Simulation summary

Br1 O1 V1, two-dimensional crystal, lattice parameters set to TiOBr values / r2SCAN+rVV10 / E<sub>vac</sub> − E<sub>VBM</sub>: 5.82 eV
InGaPSb in Pm / GGA-PBE / energy difference ΔE with respect to the Pmm2 ordered configuration: 8.218 meV per atom
Mo1 N2 Zr1 in No. 123, lattice parameters set to HfZrN<sub>2</sub> values / revPBE / density of states within about 0.2 eV of the Fermi energy: 0.752 states/eV per atom / mean carrier speed at the Fermi energy: 4.531 10⁵ m/s
ilmenite LiNbO<sub>3</sub> / r²SCAN / cell volume per atom: 11.1 Å^3/atom [measured: volume 11.26 Å³/atom (diffraction)]